Calculated properties

HISS run on Ru2TbP2 [I4/mmm, tetragonal], (100)-oriented surface, 4.0 Å thin film (remark: doubtful) finished: calculated E_gap = 0.00 eV
SCAN run on Cr3S4-type tricobalt tetraselenide finished: calculated E_gap = 0.00 eV
HSE12s run on Mg4In5Ga [P4/mmm], (101) surface, 12.8 Å film finished: calculated E_gap = 0.00 eV
HSE06 run on HgAuLi3Hf [P3m1, trigonal] finished: calculated E_gap = 0.00 eV
HSE06 run on Fe2SrNAs [Cmcm, orthorhombic], (100)-oriented surface, 5.8 Å thin film finished: calculated E_gap = 0.00 eV
HSE12 run on Sr2RaF6 [I4/mmm, tetragonal], (100)-oriented surface, 8.4 Å thin film finished: calculated E_gap = 7.56 eV
HSE06+D3 run on PtSn2S6 [C2/m, monoclinic] finished: calculated E_gap = 2.31 eV
HISS run on CoLiNa2H6 [P-3m1, trigonal], (11-20)-oriented surface, 5.0 Å thin film finished: calculated E_gap = 4.81 eV
M08-SO run on Tl2SrBaI6 [R3, rhombohedral] finished: calculated E_gap = 5.98 eV
HISS run on VMnKF6 [P312, trigonal], (11-20)-oriented surface, 5.5 Å thin film finished: calculated E_gap = 5.70 eV
PBEsol run on NaAsS2 [C2/c, monoclinic], (001)-oriented surface, 5.5 Å thin film finished: calculated E_gap = 1.03 eV [measured: bulk NaAsS2 (P21/c): band gap 2.23 eV]
HSE06 run on Ga2La5 [C2/c, monoclinic], (001)-oriented surface, 4.3 Å thin film finished: calculated E_gap = 0.00 eV